crystal, symmetry, system, functional, remark, result, experiment
ordered Cs1.5Na0.5Mo0.5W0.5O4, #156, -, LC-ωPBE, -, bulk modulus B 23 GPa, -
ThNF, R-3m, +1.5% biaxial strain in the (0001) plane, r²SCAN, without LO-TO splitting, highest Γ-point phonon frequency 567 cm^-1, -
AgKF2, #194, -, PBEsol+D3(BJ), doubtful: it includes the strain energy of another functional's geometry, formation energy from the elements -1.76 eV/atom, -
AuTa4, #87, -, EAM (force field), doubtful: it relaxed to a cell whose proportions differ from the given one's by over 8%, atomic volume 18.3 Å³ per atom, -
kagome FeGe, -, [1-100] axis strained uniaxially by -3.6%, r2SCAN+rVV10, -, atomic volume 14.3 Å³ per atom, unstrained FeGe (P213): volume 12.89 Å³/atom (diffraction)
epsilon-SnAg3, #59, -, PET-OMAD-S (machine-learned potential), -, atomic volume 18.1 Å³ per atom, volume 18.49 Å³/atom (diffraction)
ScLuAsTe, #160, -, PBEsol, -, formation energy from the elements -1.35 eV/atom, -
AlY2Si2, #71, "+1% (001) biaxial strain, out-of-plane dimension fixed", HISS, -, wavenumber of the lowest-lying optical phonon at the Brillouin zone centre (negative if imaginary) 144.9 cm^-1, -
AgZnCa4, #97, -, optPBE-vdW, -, calculated electronic band gap 0.00 eV, -
Ag2GeTe2Se, #36, -, MACE-MPA-0 (machine-learned potential), without LO-TO splitting, highest Γ-point phonon frequency 202 cm^-1, -
SnB2TiO6, #148, -, MACE-MPA-0 (machine-learned potential), without LO-TO splitting, highest Γ-point phonon frequency 1156 cm^-1, -
SbAsV2O8, #3, -, PBEsol, -, wavenumber of the lowest-lying optical phonon at the Brillouin zone centre (negative if imaginary) -165.1 cm^-1; average ε∞ 4.619; static refractive index n(0) averaged over directions 2.149, -
Nb3V2Cr, Cmmm, -, HSEsol, -, atomic volume 14.9 Å³ per atom, -
Ni2TaSi2, #139, -, LDA, -, atomic volume 12.4 Å³ per atom, -
ordered Hf0.5Zr0.5SnAs, #99, -, vdW-DF-cx, -, atomic volume 21.2 Å³ per atom, -
V3MoC4, #25, -, r2SCAN+rVV10, -, density of states N(E) averaged over approximately EF ± 0.2 eV 0.686 states/eV per atom, -